Computed values

hexagonal barium hydride; GGA-PBEsol; mean atomic volume: 16 Å³ per atom [measured: BaH2 (Pnma): volume 18.54 Å³/atom (diffraction)]
B3 aluminum arsenide; GFN1-xTB (tight binding); G_Hill: 27.43 GPa; E_VRH: 72.35 GPa; energy relative to the Pa3̄ phase: -17.55 meV atom⁻¹; polycrystalline Poisson's ratio ν (Hill average): 0.319; H_V (empirical estimate): 4.141 GPa; longitudinal wave speed c_L in a polycrystal: 5.145 km/s [measured: shear modulus 44 GPa, Young's modulus 116 GPa, Poisson's ratio 0.27, Knoop hardness 505 kgf/mm², or 4.95 GPa (zincblende, 300 K), longitudinal speed of sound 5.7 km/s (approximate, derived from GaAs/AlAs superlattice line frequencies with elastic model, along growth axis, Raman folded acoustic phonons)]
ZnCdCu4Si2Se8 [Pm]; GGA-PBE; effective mass of electrons: 0.08 m_0
SnZr₂N₄ [Imma, no. 74]; GGA-PBE; mass density: 6.151 g/cc; mean nearest-neighbour distance: 2.128 Å; a: 6.405 Å; b: 6.517 Å; unit cell dimension c: 9.241 Å; average first-shell bond length around the Zr site: 2.175 Å
K₄V₅O₁₂ [P3̄m1, no. 164]; r²SCAN; largest local spin magnetic moment μ_spin: 2.020 Bohr magnetons
Co2TiAl4 [Cm], -0.75% uniaxial strain along [001]; r²SCAN; largest Co–ligand distance in the first coordination shell: 3.134 Å; mean ε_trans: 0.251 %
zinc metasilicate (ZnSiO₃) [Ibam, no. 72], ε_biax = +1.5% in the (001) plane; HSE06@PBE; calculated energy gap: 5.4 eV
Cs2SnGeBr6 [P4/m], +0.8% biaxial strain in the (100) plane; GGA-PBEsol (remark: doubtful: the gap is so narrow that the bands may be inverted); effective mass of electrons: 0.07 m_0
TaNb₂C₃ [Immm, no. 71], uniaxially strained by -2.25% along [001]; r²SCAN; mean atomic volume: 11 Å³ per atom
MnNBr [P6̄m2, no. 187]; LDA (remark: not the ground state); largest local spin magnetic moment μ_spin: 4.151 Bohr magnetons
ordered InGa₀.₅Al₀.₅O₃ [Cm, no. 8]; SevenNet-l3i5+D3(BJ) (machine-learned potential) (remark: without LO-TO splitting); highest optical phonon frequency at Γ: 758 cm^-1
MoRu2 [Fd-3m]; PET-OMAD-S (machine-learned potential); mean atomic volume: 15 Å³ per atom
ScInY₂O₆ [R3, no. 146]; PET-OMat-S (machine-learned potential); mean atomic volume: 14 Å³ per atom
Sn₂TiTaO₆ [P4/mmm, no. 123]; AM05; mean atomic volume: 13 Å³ per atom
hexagonal tungsten disilicide; LDA; mean atomic volume: 13 Å³ per atom [measured: WSi2 (I4/mmm): volume 13.48 Å³/atom (diffraction)]
ordered Hf₀.₅Ti₁.₅CN [Pmm2, no. 25], uniaxially strained by -3% along [010]; GGA-PBEsol; a: 3.090 Å; b: 4.188 Å; unit cell dimension c: 6.198 Å; mass density: 7.744 g/cc; mean nearest-neighbour distance: 2.094 Å; shortest C–neighbor distance in the first coordination shell: 2.094 Å
Sc3Al2BN6 [P3m1]; r²SCAN; mass density: 3.332 g/cc; mean nearest-neighbour distance: 1.869 Å; a: 3.250 Å; unit cell dimension c: 15.46 Å; average distance from the Sc site to its 4 nearest neighbors: 2.046 Å
GeSi₅ [Pmma, no. 51], uniaxially strained by -1.6% along [010]; GGA-PBE; harmonic mean of the directional hole effective masses: 0.199 m_0; E_strain: 2.596 meV atom⁻¹; stress along the uniaxial loading direction (positive for tension): -2.525 GPa
HfSiC2 [P3m1]; optB86b-vdW; mean atomic volume: 13 Å³ per atom
In₂AlBC₂ [P6̄m2, no. 187], 2 GPa; GGA-PBEsol; mean atomic volume: 14 Å³ per atom
Fe₅Co₂PtNi₂ [P4mm, no. 99]; r²SCAN; calculated energy gap: 0.0 eV
2H delafossite silver aluminate, ε_biax = +1.5% in the (0001) plane; GGA-PBEsol; mean atomic volume: 11 Å³ per atom [measured: unstrained AgAlO2 (P63/mmc): volume 11.09 Å³/atom (diffraction)]
Ga5P3As2 [R3m], -3% uniaxial strain along [1-100]; GGA-PBE; mean ε_trans: 0.687 %
CuIn2Sn2 [C2/c], +0.5% biaxial strain in the (100) plane; SevenNet-l3i5 (machine-learned potential); mean atomic volume: 24 Å³ per atom
W2MoVS8 [Pmm2], -1.5% biaxial strain in the (010) plane; PBE+D3(BJ); DOS near E_F (about ±0.4 eV): 0.242 states/eV per atom; E_strain: 7.061 meV atom⁻¹; ⟨σ_∥⟩ (tension positive): -4.441 GPa
HfGe [Fm3̄m, no. 225]; GGA-PBE; DOS near E_F (about ±0.2 eV): 0.264 states/eV per atom; mean carrier speed at the Fermi energy: 4.753 10⁵ m/s; G_Hill: 48.99 GPa; E_VRH: 128.6 GPa; elastic tensor component C11: 269.4 GPa; elastic tensor component C12: 37.17 GPa
GaAl₂P₃ [Cmc2₁, no. 36], Cmc21-ordered, unlike-pair fraction 33%; MACE-MPA-0 (machine-learned potential); ΔH_f: -0.6 eV/atom
cubic CsSnBr3 [Pm-3m], +2% uniaxial strain along [110], other dimensions held; PBE+D3(BJ); calculated minimum direct band gap: 0.526 eV
BSb₃As₄ [Amm2, no. 38]; GGA-PBEsol; mass density: 6.161 g/cc; mean nearest-neighbour distance: 2.406 Å; a: 3.775 Å; b: 10.66 Å; unit cell dimension c: 9.053 Å; average distance from the Sb site to its 4 nearest neighbors: 2.801 Å
MgCo₆Sn₆ [P6/mmm, no. 191]; SCAN (remark: doubtful: it includes the strain energy of another functional's geometry); ΔH_f: 0.0 eV/atom
TaSiC₂ [P3m1, no. 156], ε_biax = +0.75% in the (0001) plane; GGA-PBEsol; DOS near E_F (about ±0.2 eV): 0.209 states/eV per atom
Ba₂BiTaO₆ [Pmm2, no. 25], uniaxially strained by +1% along [001]; GGA-PBE; mean atomic volume: 18 Å³ per atom